DFT results

Ga$_2$AlAs$_2$Sb in #156, (11$\bar{2}$0) facet, 4.2 Å thin film by PBE+D3(BJ) (remark: doubtful: it includes the strain energy of another functional's geometry) → surface formation energy 0.63 J m-2
CoAl2O4 in Fd-3m, Zn substituting for Co, 1 in 4 by GGA-PBEsol → cell parameter a 8.112 Å, average nearest-neighbor distance at the 4-coordinate dopant site 1.949 Å, relative change in mean atomic volume 0.046 %
EuLu$_3$Hg$_2$Cd$_2$ in #115 by GGA-PBE → electronic DOS in a window of about ±0.4 eV centered on the Fermi energy 1.237 states/eV per atom, spin polarisation of the electronic states near the Fermi level 42.67 %, maximum spin magnetic moment on a single atom 6.561 μB, mixing energy relative to Eu$_2$HgCd and Lu$_2$HgCd in the Fm$\bar{3}$m structure 19.00 meV per atom
Ba$_2$HfZrO$_6$ in #123, Sr incorporated on the Ba sublattice, 1 out of 6 by GGA-PBEsol → substitutional energy 0.29 eV
Mg3SSeTe in P3m1, Cd substituting for Mg (next to 1 S and 3 Se), 1 in 12 by HSE06@PBE → theoretical widest band gap in the vicinity of the Fermi level 2.081 eV, theoretical gap between the highest occupied and lowest unoccupied levels 2.081 eV
B27 iron monoboride, (001) facet, 6.0 Å thin film by GGA-PBE → net spin moment 0.90 μB per atom
In$_2$BPAs$_2$ in #119, Ge incorporated on the B sublattice, 1 out of 5 by GGA-PBE → cell parameter a 4.000 Å, cell length c 17.62 Å, average nearest-neighbor distance at the 4-coordinate dopant site 2.680 Å, relative change in mean atomic volume 3.678 %
vanadium aluminum carbide MAX phase in #194 by GGA-PBE → electronic DOS in a window of about ±0.4 eV centered on the Fermi energy 0.557 states/eV per atom
Al$_2$B$_3$N$_5$ in #160 by GGA-PBEsol → theoretical widest band gap in the vicinity of the Fermi level 2.561 eV, theoretical gap between the highest occupied and lowest unoccupied levels 2.561 eV
Ni2AuAg in C2/m, (010) surface, 4.2 Å film by DFT-LDA → net spin moment 0.33 μB per atom
sphalerite zinc telluride, (110) facet, 15.0 Å thin film by HSE06@PBE → theoretical band gap E$_g$ 2.51 eV [measured: bulk ZnTe (F-43m): band gap 2.26 eV]
3R-gallium(II) selenide, nanosheet, 2L by PBE+D3 → theoretical minimum direct band gap 1.618 eV [measured: GaSe (R3m): band gap 2.3 eV (film, doped, 3 layers, 77 K, Scanning tunnelling spectroscopy)]